First-principles data

* tetragonal Cd2WMoO8 (I-4, #82): AFQMC on the volume (with the RPA's size correction) AFQMC bulk modulus 120 GPa, V0 (AFQMC) 12.35 Å^3/atom, AFQMC volume correction -0.8 %
* xenotime YPO4: AFQMC on the volume (with the RPA's size correction) AFQMC bulk modulus 146.1 GPa, V0 (AFQMC) 11.89 Å^3/atom, AFQMC volume correction -0.7 %; vs observed: bulk modulus 149 GPa (zircon, 300 K, synchrotron powder XRD), volume 11.87 Å³/atom (diffraction)
* Be2Ge2As3P (C2): AFQMC on the volume (with the RPA's size correction) AFQMC bulk modulus 84.8 GPa, V0 (AFQMC) 19.05 Å^3/atom, AFQMC volume correction -0.6 %
* monoclinic Sr2SiS4 (P2_1/m, #11): AFQMC on the volume (with the RPA's size correction) AFQMC bulk modulus 39.6 GPa, V0 (AFQMC) 24.04 Å^3/atom, AFQMC volume correction -2.4 %